First-principles data

A Se_O center in iridium(IV) oxide (Pa3̄) (1 of 16 replaced) was studied in TM (remark: doubtful: it includes the strain energy of another functional's geometry), where its ΔE_sub equals 3.24 eV.

Within r2SCAN+rVV10, the (112̄0) facet of FePt₂Ni₂ (R3m) (t_film = 8.0 Å) is found to have an average DOS within approximately ±0.2 eV of the Fermi level of 0.762 states/eV per atom, a spin polarization near E_F of -60.73 % and a maximum local spin moment of 3.284 μ_B.

A Rh_Co center in Fe₂CoGe (F4̄3m) (1 of 8 replaced) was studied in TM, where its average DOS within approximately ±0.4 eV of the Fermi level equals 0.521 states/eV per atom, its spin polarization near E_F equals 16.60 %, its total spin magnetic moment of the cell equals 40.43 μ_B and its maximum local spin moment equals 2.674 μ_B.

Experiment gives SnSe (orthorhombic (GeS-type, Pnma)) an ionisation energy of 4.92 eV ((100) face, XPS secondary cut-off). The (001) facet of rock-salt stannous selenide (Fm3̄m) (t_film = 14.9 Å) was studied in r2SCAN, where its ionization energy equals 4.02 eV.

A neutral Hᵢ center in BaMn₂As₂O (P4/mmm) (supercell of 24 atoms) was studied in PBEsol, where its average DOS within approximately ±0.4 eV of the Fermi level equals 0.581 states/eV per atom, its spin polarization near E_F equals -0.95 %, its total spin magnetic moment of the cell equals 0.674 μ_B and its maximum local spin moment equals 3.080 μ_B.

Within r2SCAN+SOC, the (112̄0) facet of ScInSe₂ (R3m) (t_film = 7.6 Å) is found to have an ionization energy of 4.96 eV.

The (100) surface of HfTaN (P4/nmm) (8.2 Å film) was studied in HSE06, where its theoretical band gap E_g equals 0.00 eV.

Ni2SnTe2 (P63/mmc) was studied in r2SCAN+D3(BJ), where its average DOS within approximately ±0.2 eV of the Fermi level equals 0.602 states/eV per atom.

A neutral Ba vacancy in Ba2CN2I2 (C2/m) (28-atom cell) was studied in r2SCAN, where its mean radial displacement of the defect's first coordination shell (positive outward) equals 0.647 Å and its maximum host-atom displacement Δr_max equals 0.704 Å.

Within BEEF-vdW, Al substituting for Si in HfGe2Si3N8 (R-3m) (1 in 6) is found to have a theoretical max. energy gap near E_F of 1.194 eV and a theoretical energy gap between occupied and unoccupied states of 0.000 eV.

Within HSE06, Hg₂Zn₅S₆Te (R3m) is found to have a theoretical max. energy gap near E_F of 0.334 eV and a theoretical energy gap between occupied and unoccupied states of 0.334 eV.

The (112̄0) facet of Ti₂GaN (R3m) (t_film = 4.4 Å) was studied in r2SCAN, where its WF equals 3.53 eV.